First-principles data

Experiment gives In2Ge2O7 (C2/m) at ambient pressure a volume of 12.54 Å³/atom (diffraction). We ran PET-MAD-S 1.6 (machine-learned potential) on In2Ge2O7 (Fd-3m) (at 1.5 GPa) and found that its cell volume per atom is 10.4 Å³/atom.
When TmCr4C4 (P42/n, no. 86) is calculated with PBE, the cell volume per atom is 10.2 Å³/atom.
We ran GFN1-xTB (tight binding) on In3Ga3Al2N8 (P3m1, no. 156) and found that its cell volume per atom is 14.4 Å³/atom.
We ran SevenNet-0 (machine-learned potential) on Au2Cu2In3Sn (Pmm2) (-0.5% biaxial strain in the (001) plane) and found that its cell volume per atom is 20.1 Å³/atom.
We ran WC on NaTlZn2F6 (Pmm2, no. 25) (at 5 gigapascals) and found that its cell volume per atom is 12.6 Å³/atom.
Experimentally, SiO2 (P3121) has a volume of 12.58 Å³/atom (diffraction). We ran non-SCC DFTB (tight binding) on SiO2 (Ima2, no. 46) and found that its cell volume per atom is 16.8 Å³/atom.
When KMgNiO6I (P312, no. 149) is calculated with PBEsol, the cell volume per atom is 15.0 Å³/atom.
We ran PBEsol on Co2PtNi2 (R-3m, no. 166) (-0.8% isotropic strain within the (0001) plane) and found that its cell volume per atom is 11.5 Å³/atom.